BaO₆PbSnTi (Pmmm, #47) was studied in hybrid DFT (HSE06), where its calculated E_g equals 3.81 eV.
Within HSE06+D3(BJ), a sheet of NbS₈SnTi₂ (C2, #5) (1-layer slab) is found to have a calculated E_g of 0.00 eV.
When LaSe2 (P21/c) is measured, the band gap is 1.06 eV (film, optical transmission). Within DFT (LDA), LaSe₂ (Immm, #71) is found to have a calculated E_g of 0.84 eV.
Measurements on Cr2GaC (Cr2AlC type, P63/mmc) find a band gap of 0 eV (a metal, no gap). Cr2GaC (R-3m) was studied in hybrid DFT (HSE06), where its calculated E_g equals 0.00 eV.